Calculated properties

Formula  Symmetry  Case  Theory  Remark  Result  expt.
ordered Hf₀.₅Ti₀.₅Si₂  F222, #22  tungsten substitutional on titanium (WTi), 1 in 6  PET-MAD-S 1.6 (machine-learned potential)  -  substitution energy E_sub 0.8 eV  -
Pd₂Au₃(100) surface  C2/m, #12  4.0 Å film  PBEsol  -  mean nearest-neighbour distance 2.740 Å; separation of the film's two opposite outermost atomic planes 2.571 Å  -
C15 CsBi₂  -  neutral missing cesium atom (VCs), 24-atom cell  r²SCAN  doubtful  DOS near E_F (about ±0.4 eV) 0.362 states/eV per atom  -
BiSbSeTe2  P2/m  sheet, 1 layer  PBEsol+D3(BJ)  -  conduction band minimum below the vacuum level 4.4 eV  -
face-centered cubic Ag(001) surface  -  10.1 Å film  SevenNet-0 (machine-learned potential)  -  surface formation energy 0.8 J/m^2  Ag (Fm-3m): mean surface energy 1.14 J/m² (crystal-vapor)
ordered Sn₀.₅Ge₀.₂₅Si₀.₂₅  P3m1, #156  -  PET-OMAD-S (machine-learned potential)  -  mean atomic volume 28 Å³/atom  -
BaNb₃O₆  R3m, #160  -  PBE  -  DOS near E_F (about ±0.4 eV) 0.398 states/eV per atom  -
PdNiSi₄(112̄0) surface  R3̄m, #166  7.9 Å film  r²SCAN  -  electron work function 4.7 eV  -
KNaTe  Pnma, #62  -  BLYP  -  theoretical band gap 1.9 eV  -
3C-SiC  F-43m  N substituting for C, 1 in 27  PBEsol  doubtful  cell spin magnetic moment 0.186 μB; maximum atom-resolved spin moment 0.002 μB  -
SnSb₂Te₄  R3̄m, #166  freestanding sheet, 1 layer  r²SCAN+rVV10  doubtful: it includes the strain energy of another functional's geometry  ΔE_f -0.1 eV per atom  -
Nb₂C  P3̄m1, #164  nitrogen substitutional on carbon (NC), 1 in 9  PBE  -  a 3.133 Å; c-axis length 4.975 Å; average distance from the dopant site to its 6 nearest neighbors 2.193 Å; ΔV_atom/V_atom -0.309 %  -
ordered HfSe₁.₂₅Te₀.₇₅  Cm, #8  -  SCAN  -  DOS near E_F (about ±0.4 eV) 0.166 states/eV per atom  -
ordered GaP₀.₄As₀.₄Sb₀.₂(100) surface  I4̄m2, #119  8.0 Å film  PBEsol  -  conduction band minimum below the vacuum level 4.1 eV  -
ZrO₂  Pnma, #62  -  PBEsol  -  theoretical minimum direct energy gap 4.299 eV  ZrO2 (monoclinic, P21/c): smallest direct gap 5.3 eV (electron energy loss spectroscopy)
Mg₄AlSb  R3̄m, #166  silver substitutional on magnesium (AgMg) (10-fold site), 1 in 16  r²SCAN  -  DOS near E_F (about ±0.4 eV) 0.181 states/eV per atom  -